When ordered Zr₀.₅Ti₀.₅Ge (R-3m) (uniaxially strained by -1.6% along [0001]) is calculated with DFT-PBE, the density of states within about 0.2 eV of the Fermi level is 0.257 states/eV per atom, the energy relative to the unstrained cell is 0.484 meV/atom and the uniaxial stress, positive in tension is -0.456 GPa. When ordered Cs₀.₅Rb₀.₅SrCl₃ (Amm2) (-0.5% isotropic strain within the (001) plane) is calculated with DFT-r2SCAN, the energy relative to the unstrained cell is 0.186 meV/atom and the mean in-plane stress, positive in tension is -0.138 GPa. We ran GLLB-SC on germanium(IV) nitride (Fd-3m) (in the Si₃N₄ lattice) and found that its hole mass (harmonic mean over directions) is 0.887 m_e. We ran DFT-PBEsol on δ-niobium mononitride and found that its bulk modulus is 337 GPa. As measured, it has a bulk modulus of 319 GPa (on a polycrystal). When scheelite-type sodium perrhenate (+3.6% isotropic strain within the (001) plane) is calculated with DFT-PBEsol, the energy relative to the unstrained cell is 3.392 meV/atom and the mean in-plane stress, positive in tension is 1.182 GPa. We ran DFT-r2SCAN on magnesium plumbide (Fm-3m) (under an applied pressure of 2 GPa) and found that its computed band gap is 0.2 eV. When AlGa₂As₃ (I-4m2) (in the AlGa₂P₃ lattice) is calculated with DFT-PBEsol (remark: doubtful), the mean electron mass is 0.31 m_e. When orthorhombic BTO is calculated with SevenNet-l3i5 (machine-learned potential), the energy relative to the P4mm structure is -3.20 meV/atom. When LiZn (P4/mmm) is calculated with DFT-r2SCAN, the density of states within about 0.2 eV of the Fermi level is 0.287 states/eV per atom and the mean Fermi velocity is 11.45 10⁵ m/s. We ran DFT (LDA) on TiSnS₄ (P-3m1) (+2.4% isotropic strain within the (0001) plane) and found that its energy relative to the unstrained cell is 11.45 meV/atom and its mean in-plane stress, positive in tension is 3.742 GPa. We ran DFT-PBE on ZrAgGe (I4/mmm) (+0.5% uniaxial strain along [110]) and found that its density of states within about 0.2 eV of the Fermi level is 0.286 states/eV per atom. We ran DFT-PBE on Cu₃NbSe₂S₂ (Cmm2) (+0.5% isotropic strain within the (001) plane) and found that its hole mass (harmonic mean over directions) is 0.702 m_e, its energy relative to the unstrained cell is 0.232 meV/atom and its mean in-plane stress, positive in tension is 0.465 GPa. When a 2D sheet of thallium gallium telluride (uniaxial strain of +1.5% in the sheet plane, transverse to the shortest primitive vector, no Poisson relaxation) is calculated with DFT-PBE, the computed band gap is 0.6 eV. We ran DFT-PBE on Ca2NF (P-3m1) and found that its volume is 16 Å³/atom. We ran rigid-ion Morse (force field) on cuprous aluminate (I-42d) (remark: without LO-TO splitting) and found that its top optical phonon is 804 cm-1. As measured, CuAlO2 (rhombohedral delafossite, R-3m) has a highest zone-centre phonon of 767.2 cm⁻¹ (Raman spectroscopy). We ran DFT (LDA) on alane (R-3c) (remark: doubtful) and found that its hole mass (harmonic mean over directions) is 1.367 m_e. We ran PET-MAD-S 1.6 (machine-learned potential) on ordered Hf₀.₅Zr₀.₅C (Imma) and found that its energy of formation is -1.1 eV/atom. We ran DFT-r2SCAN on zinc blende indium(III) antimonide and found that its bulk modulus is 43 GPa. In experiments on InSb (F-43m), the bulk modulus is 46 GPa (zincblende). We ran MACE-MPA-0 (machine-learned potential) on WFe (Cmmm) (-1.2% biaxial strain in the (001) plane) and found that its energy relative to the unstrained cell is 5.715 meV/atom and its mean in-plane stress, positive in tension is -5.739 GPa. We ran DFT (LDA) on HfZrTiSiO₈ (P2) (+1% isotropic strain within the (100) plane) and found that its energy relative to the unstrained cell is 1.637 meV/atom and its mean in-plane stress, positive in tension is 2.269 GPa. We ran PET-OMAD-S (machine-learned potential) on B2 ScPt (Pm-3m) and found that its shear modulus (Hill average) is 40.79 GPa, its Young's modulus (Hill average) is 111.3 GPa, its elastic constant C11 is 168.4 GPa, its elastic constant C12 is 121.6 GPa, its elastic constant C44 is 59.24 GPa and its Poisson's ratio (Hill average) is 0.365. We ran SevenNet-l3i5+D3(BJ) (machine-learned potential) on ordered Sn₁.₅Ge₁.₅N₄ (Pm) (+2.25% isotropic strain within the (100) plane) and found that its energy relative to the unstrained cell is 6.502 meV/atom and its mean in-plane stress, positive in tension is 3.379 GPa. When ordered Ge₀.₁₈₇₅Si₀.₈₁₂₅ (Cm) (-0.8% isotropic strain within the (001) plane) is calculated with Tersoff (force field), the volume is 20 Å³/atom. When ordered Mg₀.₅Zn₀.₅O (R3m) (-0.8% isotropic strain within the (0001) plane) is calculated with HSE06@PBE, the computed band gap is 3.5 eV. When Mg0.5Zn0.5O (alloy, P63mc) is measured, the band gap is 4.5 eV (film).